Computed values

matlockite (PbClF) by hybrid DFT (HSE06) => calculated band-gap energy 4.53 eV; vs experiment: band gap 5.2 eV (single crystal, reflection spectroscopy)
Mn2V3O8 (R-3) by DFT (r2SCAN) => calculated band-gap energy 0.33 eV